DFT (LDA) predicts that SnGe₄Si₇ (space group Cm) (+2.25% [010] uniaxial strain) has a calculated Eg (direct) of 0.322 eV. DFT-PBE predicts that Zn5S2Se2Te (space group I-4m2) has a calculated Eg (direct) of 1.008 eV. DFT (LDA) gives Sc₃In₂N₅ (space group Immm) (pressure: 5 GPa) a calculated Eg (direct) of 0.976 eV. SCAN gives GaAlAsSb (space group R3m) (-1% [0001] uniaxial strain) a calculated Eg (direct) of 0.763 eV. In the lab, unstrained TiO2 (anatase, I41/amd) shows a smallest direct gap of 3.5 eV. B3LYP gives anatase (titanium dioxide) ((001)-plane biaxial strain: +1%) a calculated Eg (direct) of 4.193 eV. In experiments on GaP (F-43m), the smallest direct gap is 2.89 eV (zincblende, 0 K). HSE06@PBE predicts that zinc-blende GaP (space group F-43m) has a calculated Eg (direct) of 2.413 eV. HSE06@PBE predicts that barium tetrafluorostannate (BaSnF₄) (space group P4/nmm) (+2% [110] uniaxial strain) has a calculated Eg (direct) of 4.303 eV. PBE0@PBE predicts that Rb₂YAuCl₆ (space group Fm3̄m) has a calculated Eg (direct) of 4.668 eV. DFT-r2SCAN gives B1 lanthanum nitride (+3% (001) biaxial strain, out-of-plane dimension fixed) a calculated Eg (direct) of 0.310 eV. DFT-PBEsol predicts that Ga6P2As3Sb (space group Cm) (+4.5% shear strain between [100] and [010]) (remark: doubtful: the gap is so narrow that the bands may be crossed or inverted) has a calculated Eg (direct) of 0.131 eV. Experiment gives unstrained LaNbO4 (monoclinic fergusonite, C2/c) a band gap of 4.35 eV (powder, UV-vis diffuse reflectance). DFT-r2SCAN gives lanthanum niobate (LaNbO₄) (space group P4̄m2) (fixed LuNbO₄ cell) a calculated Eg (direct) of 1.595 eV. PBE0@PBE gives SnCSi2O8 (space group C2) a calculated Eg (direct) of 5.535 eV. GFN1-xTB (tight binding) gives W₂Mo₂S₅Se₃ (space group P3m1) (remark: doubtful: it relaxed to a cell whose proportions differ from the given one's by over 8%) a calculated Eg (direct) of 0.126 eV. DFT-PBEsol predicts that LiBe₂BO₃F₂ (space group R32) (remark: doubtful) has a calculated Eg (direct) of 6.188 eV. DFT-HSE06 predicts that AgAlCl₂Br₂ (space group Cm) has a calculated Eg (direct) of 3.869 eV. DFT-PBEsol gives In4GaAlP6 (space group Cm) (+1.5% uniaxial strain along [100]) a calculated Eg (direct) of 0.901 eV. DFT-r2SCAN gives GeSi₃C₄ (space group P3m1) ((0001)-plane biaxial strain: -0.5%) a calculated Eg (direct) of 3.744 eV. HSE06@PBE gives AlB7N8 (space group P-6m2) (at 3 GPa) a calculated Eg (direct) of 3.774 eV. GLLB-SC gives KBiO₂ (space group R3̄m) (pressure: 10 GPa) a calculated Eg (direct) of 3.293 eV. HSE06@PBE gives Ge₅SiN₈ (space group R3̄m) (under uniaxial strain of -3.6% in the [11̄00] direction, other dimensions fixed) a calculated Eg (direct) of 3.220 eV. In experiments on MgSiN2 (Pna21), the smallest direct gap is 6.35 eV (film, optical transmittance). DFT-PBE gives orthorhombic MgSiN2 (space group Pna21) (-0.5% biaxial strain in the (010) plane) a calculated Eg (direct) of 4.469 eV. HSEsol predicts that Ge₄S₇Se (space group R3m) (remark: doubtful: the step to a band edge, which was taken from another method's bands, may not hold here) has a calculated Eg (direct) of 0.853 eV. GW (G0W0 from PBE) predicts that Li₂CuSb (space group F4̄3m) has a calculated Eg (direct) of 1.328 eV. PBE0@PBE gives HfZrO4 (space group Pc) (+1% uniaxial strain along [100], other dimensions held) a calculated Eg (direct) of 6.478 eV.